Calculated properties

| crystal | space group | theory | incompressibility [GPa] | experiment |
|---|---|---|---|---|
| tetragonal CoLaSi | P4/nmm | r²SCAN | 49 | - |
| trigonal C₂Si₂Zr₃ | P3̄m1 | GGA-PBEsol | 161 | - |
| Y6Zr3N8F2 | P-1 | r²SCAN+rVV10 | 154 | - |
| cubic holmium dititanate (Ho₂Ti₂O₇) | Fd3̄m | r²SCAN | 210 | bulk modulus = 193.5 GPa (single crystal, resonant ultrasound spectroscopy) |